Compound, Symmetry, System, Method, Remark, Result, lab value
BaCsPt2, #59, -, PBE, -, net magnetic moment μ 0.00 μ_B/atom, -
AuIn, #63, (110) surface plane, r2SCAN+rVV10, -, WF 4.19 eV, -
Zr2N2S, P-3m1, -, r2SCAN+rVV10, -, calculated bandgap energy 0.88 eV, "Zr2N2S (P63/mmc): optical gap 2.9 eV (film, nanostructure, 99 nm, ellipsometry)"
Ba2BiCaO6, #225, -, r2SCAN, -, largest site-resolved magnetic moment 0.17 Bohr magnetons; volume magnetization μ_0M 0.07 T; abs((N_↑ − N_↓)/(N_↑ + N_↓)) at E_F 100 %; ferromagnetic stabilization energy relative to the lowest competing magnetic order 9.2 meV per magnetic atom, -
MgCu2-type SrAl2, Fd-3m, -, PBE, -, net magnetic moment μ 0.00 μ_B/atom, -
MgRu2Sb, #225, (110) surface plane, RPBE, "on (110), nearest to Ru", "RPBE energy barrier for dissociative chemisorption of N2(g) 1.65 eV; activation barrier E_a for N2(ads) dissociation calculated with the RPBE functional 2.25 eV; RPBE transition-state energy for N2 dissociation 1.65 eV; final-state energy E_FS for N2 dissociation (adjacent fragments, RPBE) 1.00 eV", -
Ca2TiS4, Cmm2, -, r2SCAN, -, calculated bandgap energy 1.62 eV, -
BGa3Tc2Zr3, #193, (21-30) surface plane, r2SCAN, -, surface energy per unit area 1.96 J/m², -
H2N2Th, #14, -, r2SCAN+rVV10, -, net magnetic moment μ 0.00 μ_B/atom, -
CuIrSn2Ti2, #122, (100) surface plane, r2SCAN, -, surface energy per unit area 1.92 J/m², -
N4Sc2TiZr, #139, -, r2SCAN, -, calculated density 5.36 g/cc; energy above the convex hull of competing phases 38 meV/atom; energy of cohesion 6.75 eV/atom; total DOS at the Fermi energy 0.27 per eV per atom, -
N2NbY, #8, (021) surface plane, PBE, -, surface energy per unit area 1.81 J/m², -